DFT results

tetragonal Ag1 Ni1 Si4 (#123), under biaxial strain of -3% in the (001) plane, other dimensions fixed | SevenNet-0 (machine-learned potential) | energy relative to the unstrained cell: 14.65 meV/atom | mean in-plane stress, positive in tension: -5.119 GPa
InGa2N3 (P63mc) | PBE+D3 | electron effective mass: 0.08 electron masses
Ag5FI4 (I4/mmm) | PET-MAD-S 1.6 (machine-learned potential) | lowest optical phonon at the zone centre (negative if imaginary): -37.66 cm⁻¹
SrPbTi2O6 (I4mm) | DFT-PBE | calculated smallest direct gap: 2.027 eV
rhombohedral Mg1 O2 Zn1 (#166), under biaxial strain of +1.2% in the (0001) plane | GLLB-SC | calculated smallest direct gap: 5.108 eV; vs lab value: Mg1 O2 Zn1 (alloy, P63mc): band gap 4.5 eV (film)
monoclinic Mo4 S1 Se7 (#6), -2.4% uniaxial deformation along [100] | rVV10 | hole mass (harmonic mean over directions): 0.983 m_e
trigonal titanium dioxide (#152) | GFN1-xTB (tight binding) | energy relative to the rutile structure: 120.1 meV/atom
orthorhombic Ge2 Hf1 Ti1 (#51), -3.6% uniaxial deformation along [001] | PET-MAD-S 1.6 (machine-learned potential) | volume: 16.8 Å³ per atom
WMo3S8 (Pmm2) | DFT (LDA) | hole mass (harmonic mean over directions): 0.762 m_e
rhombohedral Al1 Ga1 In2 O6 (#146), under biaxial strain of +2% in the (0001) plane | RPBE | volume: 11.8 Å³ per atom
half-Heusler MnPdSb (F-43m), spins alternating (001) planes | AM05 | magnetic moment: 0.00 μB per atom; vs lab value: MnPdSb (C1b, F-43m): saturation moment per atom 1.32 μB
Ga4AlN5 (I-4m2) | DFT (LDA) | volume: 11.0 Å³ per atom